DFT results

[WC] silver chromium diselenide in R3m, no. 160, spins alternating (10-11) planes: magnetic moment = 0.00 μB per atom; vs experiment: AgCrSe2 (hexagonal delafossite-type, polar R3m): saturation moment per atom 0.7 μB (single crystal, in a saturating field, pulsed-field magnetization)
[DFT (LDA)] ZrHfPb₂O₆ in Fm-3m, no. 225, on the lattice of Pb2HfTiO6: calculated band gap Eg = 2.35 eV
[DFT (PBEsol)] PdNi₂TaTi₂Ge₃ in Amm2, no. 38, -0.75% biaxial strain in the (001) plane: d_max from Ta to its first coordination shell = 3.274 Å, strain along the (001) plane normal = 0.719 %
[DFT (PBE)] Sn2SSe3 in P3m1, +2% biaxial strain in the (0001) plane, other dimensions held: calculated direct band gap = 0.643 eV
[PET-OMAD-S (machine-learned potential)] HgCd₂SeTe₂ in I-4m2, no. 119: minimum optical phonon frequency ω_min at the Γ point (imaginary modes negative) = 21.08 cm^-1
[DFT (PBEsol)] Ba3CaTa2O9 in P63/mmc: CBM effective mass = 0.89 m_e
[DFT (PBEsol)] InGa2PAs2 in Imm2, -2% biaxial strain in the (001) plane: calculated direct band gap = 0.339 eV
[PBE+D3(BJ)] Pt₂HfSe₆ in P-3m1, no. 164, +1% uniaxial strain along [1-100]: cell volume per atom = 21.6 Å^3/atom